At the B3LYP level, SrO2 in Cmcm (-1% uniaxial strain along [100]) shows a calculated minimum vertical band gap of 5.061 eV. At the HSE06 level, MgAg2GeS4 in P-42m shows a calculated minimum vertical band gap of 1.835 eV. At the HISS+SOC level, GaAl2InAs2Sb2 in Pm (ε_biax = +1.5% in the (010) plane, all other strains zero) shows a calculated minimum vertical band gap of 0.801 eV, a ΔE vs. the undeformed cell of 5.878 meV atom⁻¹ and an average in-plane stress (σ_xx + σ_yy)/2 (tensile > 0) of 2.264 GPa. According to r2SCANh, BaB2SnO6 in R-3 has a calculated minimum vertical band gap of 5.837 eV. According to HSE06, SnGeO4 in I-4m2 (-2.4% isotropic strain within the (001) plane) has a calculated minimum vertical band gap of 3.867 eV. At the M11 level, TaLaCa2O6 in R-3 shows a calculated minimum vertical band gap of 10.72 eV. At the evGW0@r2SCAN level, Ag3PS4 in I-42m shows a calculated minimum vertical band gap of 2.474 eV. In experiments on Ag3PS4 (Pmn21), the band gap is 2.43 eV (powder, diffuse reflectance). At the r2SCANh level, LaK2RbCl6 in R3 (under uniaxial strain of +4.5% in the [0001] direction) shows a calculated minimum vertical band gap of 6.703 eV. At the DD-r2SCANH level, SiGe in P2_1 (under uniaxial strain of -2% in the [100] direction) shows a calculated minimum vertical band gap of 1.307 eV. At the revTPSS level, KScTe2 in R3m shows a calculated minimum vertical band gap of 1.446 eV. At the HSE06 level, Zn2HgCdSe4 in Cm shows a calculated minimum vertical band gap of 1.292 eV. According to DD-RSH-CAM, InPtHfLi in F-43m has a calculated minimum vertical band gap of 2.040 eV. At the DD-r2SCANH level, V2ScYO8 in I-4 (-1.5% isotropic strain within the (001) plane) shows a calculated minimum vertical band gap of 4.743 eV. At the GW (G₀W₀@r2SCAN) level, Co4P4SeS3 in R3 (ε_biax = +2.4% in the (10-10) plane, all other strains zero) shows a calculated minimum vertical band gap of 1.929 eV. According to HSE06, OsSi4As4 in P1 has a calculated minimum vertical band gap of 2.305 eV. According to LDA, In3YO6 in R3 has a calculated minimum vertical band gap of 2.059 eV. At the HISS level, Sc2SeO in R-3m (remark: doubtful) shows a calculated minimum vertical band gap of 0.408 eV. At the r2SCAN+rVV10+SOC level, ZnHg2PbTe4 in Pmm2 shows a calculated minimum vertical band gap of 0.539 eV. According to rVV10, Mg2Cl3Br in Pmm2 has a calculated minimum vertical band gap of 3.787 eV. At the r2SCAN-L level, alpha-cristobalite GeO2 (under uniaxial strain of +2.25% in the [100] direction) shows a calculated minimum vertical band gap of 3.544 eV. Experiment gives unstrained GeO2 (rutile, P42/mnm) a band gap of 4.68 eV. At the r2SCAN+D4 level, AlAs in Pa-3 (on the lattice of GaAs) shows a calculated minimum vertical band gap of 0.796 eV. Measurements on unstrained AlAs (F-43m) find a smallest direct gap of 3.13 eV (Gamma-Gamma). According to HSE06, HgCd2SeTe2 in C2 has a calculated minimum vertical band gap of 1.224 eV. At the HISS level, Ga4BP5 in I-4 shows a calculated minimum vertical band gap of 3.026 eV and a m_h* (harmonic average over directions) of 0.257 m_e. According to HSE06, CdAs2PbO6 in R3 (on the lattice of CdSb2PbO6) has a calculated minimum vertical band gap of 2.233 eV.